{"compound": "Ag8Nb(BC4N4)7(CN)4", "space_group": "R3", "method": "HSE06", "calculated smallest direct gap [eV]": 2.93}
{"compound": "As8Se3S9", "space_group": "P-1", "method": "HSE06+D3", "calculated smallest direct gap [eV]": 1.60, "calculated band-gap energy (incl. SOC) [eV]": 1.51, "density ρ [g/cm3]": 4.37, "E_hull (compound itself excluded from the hull) [meV/atom]": 39}
{"compound": "In2GeSiSe6", "space_group": "P31m", "method": "HSE06", "calculated smallest direct gap [eV]": 1.94}
{"compound": "CdAlSbSe", "space_group": "I2_12_12_1, #24", "method": "HSE06", "calculated smallest direct gap [eV]": 1.34, "calculated band-gap energy (incl. SOC) [eV]": 1.15}
{"compound": "ordered MgTe0.25Se0.75", "space_group": "R3m, #160", "method": "HSE06", "calculated smallest direct gap [eV]": 2.46, "calculated band-gap energy (incl. SOC) [eV]": 2.17}
{"compound": "In2Ti2O7", "space_group": "Fd-3m, #227", "method": "HSE06", "calculated smallest direct gap [eV]": 2.25, "calculated band-gap energy (incl. SOC) [eV]": 2.03}
{"compound": "Ba2Cu2HfS5", "space_group": "C2/m, #12", "method": "HSE06", "calculated smallest direct gap [eV]": 1.43, "calculated band-gap energy (incl. SOC) [eV]": 1.14, "density ρ [g/cm3]": 5.48, "E_hull (compound itself excluded from the hull) [meV/atom]": -25}
{"compound": "Cu2ZnGeTeSe3", "space_group": "P1, #1", "method": "HSE06", "calculated smallest direct gap [eV]": 0.97, "calculated band-gap energy (incl. SOC) [eV]": 0.85}
{"compound": "AgAl7W12O48", "space_group": "P1, #1", "method": "HSE06", "calculated smallest direct gap [eV]": 2.22}
{"compound": "Zr3SiO8", "space_group": "I-42m", "method": "PBE0", "calculated smallest direct gap [eV]": 6.68, "density ρ [g/cm3]": 5.59, "E_hull (compound itself excluded from the hull) [meV/atom]": 53}
{"compound": "Na3BiZn2O6", "space_group": "C2/m, #12", "method": "HSE06", "calculated smallest direct gap [eV]": 2.92, "calculated band-gap energy (incl. SOC) [eV]": 2.87}
{"compound": "PtSnSe", "space_group": "P2_13, #198", "method": "HSE06", "calculated smallest direct gap [eV]": 1.12, "calculated band-gap energy (incl. SOC) [eV]": 0.79}
{"compound": "Sr3(BO3)2", "space_group": "R-3c", "method": "HSE06", "calculated smallest direct gap [eV]": 6.31, "calculated band-gap energy (incl. SOC) [eV]": 6.29}
{"compound": "Y2Hf2O7 pyrochlore", "method": "HSE06", "calculated smallest direct gap [eV]": 4.80, "density ρ [g/cm3]": 7.53, "E_hull (compound itself excluded from the hull) [meV/atom]": 38}
{"compound": "ordered Mg0.5Hg0.5O", "space_group": "R-3m, #166", "method": "HSE06", "calculated smallest direct gap [eV]": 3.68}
{"compound": "Cu2CdGeSe4", "space_group": "Pmn21", "method": "HSE06", "calculated smallest direct gap [eV]": 0.98, "lab value": "band gap = 1.2 eV (orthorhombic)"}
{"compound": "InSiTe3", "space_group": "P-31m, #162", "method": "HSE06", "calculated smallest direct gap [eV]": 1.25, "calculated band-gap energy (incl. SOC) [eV]": 0.81}
{"compound": "Sr2AgScO4", "space_group": "P2_1/c, #14", "method": "HSE06", "calculated smallest direct gap [eV]": 3.33}
{"compound": "Cu2InGaS4", "space_group": "I-4", "method": "HSE06", "calculated smallest direct gap [eV]": 1.67, "calculated band-gap energy (incl. SOC) [eV]": 1.66}
{"compound": "Al2MoO6", "space_group": "Pbcn, #60", "method": "r²SCAN+U", "calculated smallest direct gap [eV]": 2.27}
{"compound": "CsCuS4", "space_group": "P2_12_12_1, #19", "method": "HSE06", "calculated smallest direct gap [eV]": 2.88, "calculated band-gap energy (incl. SOC) [eV]": 2.84}
{"compound": "BiCuOSe", "space_group": "P4/nmm, #129", "method": "HSE06", "calculated smallest direct gap [eV]": 1.24, "calculated band-gap energy (incl. SOC) [eV]": 0.71, "lab value": "band gap = 0.82 eV (ZrSiCuAs type)"}
{"compound": "RbTl3O5", "space_group": "Pnma, #62", "method": "HSE06", "calculated smallest direct gap [eV]": 1.16}
{"compound": "Ag2GaBS4", "space_group": "I-4, #82", "method": "HSE06", "calculated smallest direct gap [eV]": 3.00}
{"compound": "ordered CdTe0.2S0.8", "space_group": "I-4, #82", "method": "HSE06", "calculated smallest direct gap [eV]": 1.90, "calculated band-gap energy (incl. SOC) [eV]": 1.79, "lab value": "CdTe0.2S0.8 (alloy, wurtzite, P63mc): optical gap = 2.0 eV (film, direct allowed transition, optical transmission)"}
{"compound": "AgIn5S8", "space_group": "Pmma, #51", "method": "HSE06", "calculated smallest direct gap [eV]": 1.61, "calculated band-gap energy (incl. SOC) [eV]": 1.52, "lab value": "AgIn5S8 (alloy, Fd-3m): band gap = 1.84 eV (ellipsometry)"}
{"compound": "Bi4O4Se3", "space_group": "Amm2", "method": "HSE06", "calculated smallest direct gap [eV]": 1.63}
{"compound": "BaAu2SiSe4", "space_group": "C222_1, #20", "method": "HSE06", "calculated smallest direct gap [eV]": 1.91, "calculated band-gap energy (incl. SOC) [eV]": 1.54}
{"compound": "Cu2ZnSiSe4", "space_group": "Pmn2_1, #31", "method": "HSE06", "calculated smallest direct gap [eV]": 1.68, "calculated band-gap energy (incl. SOC) [eV]": 1.65, "lab value": "smallest direct gap = 2.35 eV (wurtz-stannite, 300 K), band gap = 2.15 eV (wurtz-stannite, indirect, E perpendicular to c, extrapolated to 0 K)"}
{"compound": "Ag2MgSiS4", "space_group": "I-42m, #121", "method": "r²SCAN+rVV10", "calculated smallest direct gap [eV]": 2.05}
{"compound": "ordered InAs0.5P0.5", "space_group": "P-4m2, #115", "method": "r²SCAN+rVV10", "calculated smallest direct gap [eV]": 0.57}
{"compound": "Ca3Ag2Zn2P4", "space_group": "P-3m1, #164", "method": "HSE06", "calculated smallest direct gap [eV]": 0.09, "calculated band-gap energy (incl. SOC) [eV]": 0.08}